Compound & Space group & Theory & Result & experimental value \\
\hline
tetragonal Ba$_3$IrO$_5$ & I4/mmm, no. 139 & r2SCAN & mean atomic volume 20.0 Å³/atom & - \\
inverse perovskite Ba$_3$SiO & - & r2SCAN & mean atomic volume 30.9 Å³/atom & - \\
LaSc2NbS6 & P21/c & r2SCAN+rVV10 & formation energy from the elements -2.05 eV atom⁻¹ & - \\
monoclinic PtVSbS$_6$ & P2/c, no. 13 & r2SCAN+rVV10 & mean atomic volume 20.4 Å³/atom & - \\
hexagonal Co$_4$NiRh(10$\bar{1}$0) surface & P$\bar{6}$, no. 174 & r2SCAN & γ$_{surf}$ 2.46 J/m^2 & - \\
tetragonal MnNi$_2$Al$_2$ & I4mm, no. 107 & r2SCAN & modulus of elasticity in shear 66 GPa; Young's modulus E 171 GPa & - \\
Co2TiSi & Fm-3m & r2SCAN & modulus of elasticity in shear 117 GPa; Young's modulus E 299 GPa & - \\
rhombohedral TeO$_3$ & R$\bar{3}$c, no. 167 & r2SCAN & mean atomic volume 11.5 Å³/atom & volume = 11.27 Å³/atom (diffraction) \\